Computed values

[PET-OMat-S (machine-learned potential)] MoWCr2N4 in P3m1: average volume per atom = 9.3 Å^3/atom
[PBEsol] Si5GeP8 in Pm: average volume per atom = 19.9 Å^3/atom
[LDA] In2CoMn in Fm-3m, P = 3 GPa (remark: doubtful): DOS within ~0.2 eV of E_F = 0.835 states/eV per atom, spin polarization near the Fermi level = -44.93 %
[PBE] Hf2Al3C2N3 in Imm2: calculated min. direct gap = 0.223 eV
[GW (G0W0@PBE)] tetragonal PbTiO3 in P4mm, -2% biaxial strain in the (110) plane: calculated min. direct gap = 3.703 eV
[GFN1-xTB (tight binding)] 2H-WSe2 in P63/mmc, +1.2% biaxial strain in the (0001) plane: average volume per atom = 19.2 Å^3/atom [experiment: unstrained WSe2 (P63/mmc): volume = 20.15 Å³/atom (diffraction)]
[PBE] CrZrN2 in P-3m1, using the ZrMoN2 cell parameters: net magnetization = 0.59 μB per atom
[PBE] Fe in I4/mmm, under biaxial strain of +1.6% in the (001) plane: DOS within ~0.4 eV of E_F = 1.393 states/eV per atom, maximum zone-centre phonon frequency ω_max of the modelled cell = 259.1 cm⁻¹, maximum spin magnetic moment on a single atom = 1.590 Bohr magnetons, strain energy = 8.101 meV per atom, avg. in-plane stress (+ = tension) = 7.180 GPa [experiment: unstrained Fe (fcc, Fm-3m): ordered moment = 0.7 μB (for Fe, metastable fcc phase)]
[MACE-MPA-0 (machine-learned potential)] P4As in I4/mmm: elastic modulus C11 = 141.8 GPa, elastic modulus C12 = 51.54 GPa, elastic modulus C13 = 55.29 GPa, elastic modulus C33 = 195.0 GPa, elastic modulus C44 = -7.94 GPa
[PBE] WAsSe4 in I41/a (remark: doubtful: it includes the strain energy of another functional's geometry): formation enthalpy = 0.10 eV atom⁻¹
[PBEsol] SnGeBi4Te8 in C2/m, (001)-plane biaxial strain: -2.25%, cell clamped out of plane: DOS within ~0.4 eV of E_F = 0.440 states/eV per atom
[HSE03] Cd5Ge3O8 in Cm: calculated min. direct gap = 1.817 eV
[PET-OMAD-S (machine-learned potential)] NiIrSi2 in Pmn21, under biaxial strain of +3% in the (001) plane: average volume per atom = 13.4 Å^3/atom
[AM05] Ge2Si in C2/m: average volume per atom = 22.0 Å^3/atom
[MACE-MPA-0 (machine-learned potential)] Ga3Cd2CoHo in P-4m2: formation enthalpy = -0.24 eV atom⁻¹
[r2SCAN+rVV10] ZnAl2S4 in I-4 (remark: doubtful: it includes the strain energy of another functional's geometry): formation enthalpy = -1.25 eV atom⁻¹
[PBE] TaFeBa2O6 in P4/mmm, -2.4% [100] uniaxial strain (remark: not the ground state): average volume per atom = 13.8 Å^3/atom
[r2SCAN] Si3GeO8 in R-3: reciprocal of the direction-averaged inverse hole effective mass = 1.579 m_e
[LDA] ScGaO3 in R3: calculated bandgap = 3.92 eV
[HSE06] 3C-SiC, under biaxial strain of +1% in the (111) plane: calculated min. direct gap = 5.729 eV [experiment: unstrained SiC (3C, F-43m): smallest direct gap = 6.0 eV (298 K)]
[MACE-MPA-0 (machine-learned potential)] CuHf in Pm-3m: formation enthalpy = -0.10 eV atom⁻¹
[r2SCAN] PtZrS2Se2, 2D sheet: conduction band minimum below the vacuum level = 5.13 eV
[PBEsol] FePt in R-3m, under biaxial strain of -2% in the (0001) plane (remark: not the ground state): length of lattice vector a = 2.631 Å, unit-cell parameter c = 26.01 Å, theoretical density = 16.04 g/cm^3, mean distance to the closest neighbouring atom = 2.548 Å, shortest Pt–neighbor distance in the first coordination shell = 2.607 Å, distance from platinum to the furthest atom in its first coordination sphere = 2.891 Å [experiment: unstrained FePt (tetraferroplatinum, tetragonal, P4/mmm): density = 15.16 g/cm³]
[PBEsol] alpha-Si3N4, under biaxial strain of -0.8% in the (0001) plane: frequency of the lowest Γ-point optical mode (negative values denote imaginary frequencies) = 189.7 cm⁻¹, average ε_∞ = 4.319 [experiment: unstrained Si3N4 (amorphous): electronic permittivity = 3.8]
[PBE] beta-Ge3N4 (remark: doubtful: it includes the strain energy of another functional's geometry): formation enthalpy = -0.06 eV atom⁻¹ [experiment: Ge3N4 (phase not stated): formation enthalpy = -68.2 kJ/mol, or -0.101 eV/atom (298 K)]
[PBEsol] V2CSi in R-3m, under biaxial strain of +2.25% in the (0001) plane: length of lattice vector a = 2.936 Å, unit-cell parameter c = 18.68 Å, theoretical density = 5.072 g/cm^3, mean distance to the closest neighbouring atom = 2.170 Å, shortest Si–neighbor distance in the first coordination shell = 2.646 Å, distance from silicon to the furthest atom in its first coordination sphere = 2.936 Å
[PBEsol] CrMoC2 in P63/mmc, under biaxial strain of -0.5% in the (0001) plane: strain along the (0001) plane normal = 0.257 %
[r2SCAN] VNbO4 in P21/c: net magnetization = 0.33 μB per atom
[PBE] ScAsO4 in I-4, using the AlAsO4 cell parameters (remark: without LO-TO splitting): top zone-centre optical mode = 860 cm⁻¹
[r2SCAN] rock-salt NbC in Fm-3m, -4.5% biaxial strain in the (111) plane: average volume per atom = 10.6 Å^3/atom [experiment: unstrained NbC (Fm-3m): volume = 11.16 Å³/atom (diffraction)]
[rSCAN] Mo2SSe3, 2D sheet, in-plane ε_xx = ε_yy = +0.75% (remark: doubtful): E_vac − E_VBM = 5.95 eV
[rSCAN] Mg2Pt in Fm-3m: formation enthalpy = -0.65 eV atom⁻¹ [experiment: Mg2Pt (I4/mcm): formation enthalpy = -196 kJ/mol (at 298 K, by solution calorimetry)]